Simulation summary

crystal; space group; case; functional; remark; result; expt.
SnSiC2; No. 160; Pb atom occupying a Si lattice site (Pb(Si)), 1 in 7; DFT-PBEsol; doubtful: it includes the strain energy of another functional's geometry; substitution energy 2.7 eV; -
Ti3Mo3Al2C4; No. 156; Sn atom occupying an Al lattice site (Sn(Al)) (next to 6 Al and 6 Mo), 12.5% Sn; DFT-r2SCAN; -; density of electronic states g(E) within roughly 0.4 eV on either side of the Fermi level 0.415 states/eV per atom; -
Co; Fm-3m; -; DFT-r2SCAN; -; net spin moment 1.8 μB/atom; saturation moment per atom = 1.75 μB (fcc)
YInGa4Al2N8; Cm; -; MACE-MPA-0 (machine-learned potential); -; "shear sound speed (polycrystalline) 3.584 km/s; elastic Debye temperature θD 511.2 K"; -
Ge3Si7; No. 1; -; DFT-r2SCAN; -; "lattice parameter a 3.889 angstrom; b 5.501 angstrom; c-axis length 10.29 angstrom"; -
Mg3SSeTe; P3m1; (11-20) surface, 4.3 Å film; PBE0@PBE; -; theoretical minimum vertical band gap 4.612 eV; -
RhCoAs; No. 62; (010)-oriented surface, 7.6 Å film; DFT-PBE; -; net spin moment 0.2 μB/atom; -
rock-salt CsH; Fm-3m; -; DFT-r2SCAN; -; atomic volume 32 A^3/atom; volume = 32.40 Å³/atom (diffraction)
MgZnO2; R3m; (11-20) surface, 9.7 Å film; DFT-r2SCAN; -; IP 5.7 eV; -
TiTaSi4; No. 12; (110)-oriented surface, 3.4 Å film; DFT-r2SCAN; doubtful: it includes the strain energy of another functional's geometry; surface formation energy 2.1 J/m²; -
BaSiN2; No. 64; -; PET-MAD-S 1.6 (machine-learned potential); -; atomic volume 15 A^3/atom; volume = 15.09 Å³/atom (150 K, diffraction)
rock-salt PbTe; -; -; DFT-PBEsol; -; lattice parameter a 6.432 angstrom; a = 6.462 Å (rock salt, 300 K, synchrotron powder XRD)
TiRuO4; No. 113; (100)-oriented surface, 9.3 Å film; DFT-r2SCAN; -; density of electronic states g(E) within roughly 0.2 eV on either side of the Fermi level 0.592 states/eV per atom; -
Si2GeSn; No. 156; neutral vacancy on the Si sublattice (V(Si)) (next to 1 Ge and 3 Sn), 36-atom cell; DFT-r2SCAN; -; "average outward displacement of the defect's nearest neighbors -0.300 angstrom; greatest distance moved by any host atom 0.345 angstrom"; -
Fe2CoNi; No. 123; -; DFT (LDA); -; net spin moment 1.8 μB/atom; -
GeSi5N8; No. 6; neutral vacancy on the N sublattice (V(N)) (site 2 of 8), 28-atom cell; DFT-PBE; doubtful; net spin magnetic moment per cell 0.956 μ_B; -